First-principles data

According to r2SCAN, Ta$_{4}$C$_{2}$N in P6$_{3}$/mmc, no. 194 has an average volume per atom of 12 Å³ per atom.
At the r2SCAN level, TlCaI3 in Cmcm shows a r2SCAN-calculated ε$_{inf}$ of 4.45.
At the r2SCAN level, Li2HgSn in F-43m shows a heat of formation of -0.4 eV atom⁻¹.
According to r2SCAN, rhombohedral YOF in R$\bar{3}$m, no. 166 has an average volume per atom of 13 Å³ per atom. In the lab, it shows a volume of 13.10 Å³/atom (diffraction).